DFT results

Gd₂Ti₁.₅Sn₀.₅O₇ [#227], random mixed crystal | DFT-HSE06 | calculated band gap: 4.72 eV
Ge₀.₉₂₉Zr₀.₀₇₁O₂ [#136], random mixed crystal | DFT-HSE06 | calculated band gap: 3.75 eV
calcium palladium fluoride (CaPdF₆) [#148] | DFT-r2SCAN | calculated band gap: 2.70 eV
ZnIn2SeS3 [P2/m] | r2SCAN+rVV10 | calculated band gap: 1.64 eV
Ca₄BiAsO [#139], random mixed crystal | DFT-HSE06 | calculated band gap: 1.64 eV
Lu1.75Gd0.25O3 [Ia-3], random alloy | DFT-HSE06 | calculated band gap: 5.32 eV
V₀.₇₅In₁.₂₅O₃ [#15], random mixed crystal | DFT-HSE06 | calculated band gap: 2.19 eV
In₀.₂₄₄Ga₀.₇₅₆As [#216], random mixed crystal | DFT-HSE06 | calculated band gap: 1.10 eV
wolframite-type zinc molybdenum oxide | DFT-r2SCAN | calculated band gap: 2.53 eV; vs measured: band gap 3.17 eV (powder, diffuse reflectance)
SnS1.481Te0.519 [P-3m1], random alloy | DFT-HSE06 | calculated band gap: 0.96 eV
La₁.₅Bi₀.₅Sn₂O₇ [#227], random mixed crystal | DFT-HSE06 | calculated band gap: 4.30 eV
A-site-ordered perovskite YCu₃Mn₄O₁₂ | DFT-r2SCAN | calculated band gap: 0.00 eV
Mo₀.₇₅Pt₀.₂₅S₂ [#160], random mixed crystal | DFT-HSE06 (remark: The cell didn't keep the structure that is given, since its atoms lie 0.32 Å (rms) from their sites, so its values are those of a distorted form) | calculated band gap: 0.59 eV
Bi₁.₂₅Cr₀.₇₅S₃ [#1], random mixed crystal | DFT-HSE06 (remark: The cell didn't keep the structure that is given, since its atoms moved up to 1.3 Å from their sites, so its values are those of a distorted form) | calculated band gap: 1.10 eV
iridium vanadium telluride (IrVTe₄) [#8] | r2SCAN+rVV10 | calculated band gap: 0.00 eV
potassium silver manganese bromide (KAg₂MnBr₈) [#2] | r2SCAN+U+rVV10 | calculated band gap: 0.00 eV
AgInSe₁.₇₉₂S₀.₂₀₈ [#122], random mixed crystal | DFT-HSE06 | calculated band gap: 0.99 eV
CdIn₄P₄Se [#160] | r2SCAN+rVV10 | calculated band gap: 0.89 eV
ZnV₀.₅Al₁.₅O₄ [#141], random mixed crystal | DFT-HSE06 | calculated band gap: 3.09 eV
eta-Ti₃N₂ | DFT-r2SCAN | calculated band gap: 0.00 eV
Sn₀.₈₈₁Ge₀.₁₁₉O₂ [#136], random mixed crystal | DFT-HSE06 | calculated band gap: 2.83 eV
Y1.792Lu0.208O3 [Ia-3], random alloy | DFT-HSE06 | calculated band gap: 5.61 eV
Hf₀.₇₅Zr₀.₂₅O₂ [#61], random mixed crystal | DFT-HSE06 | calculated band gap: 5.72 eV
Cu₂CdGeTe₃Se [#121], random mixed crystal | DFT-HSE06 | calculated band gap: 0.73 eV
YTi₀.₆₂₅Al₀.₃₇₅O₃ [#62], random mixed crystal | DFT-HSE06 | calculated band gap: 2.31 eV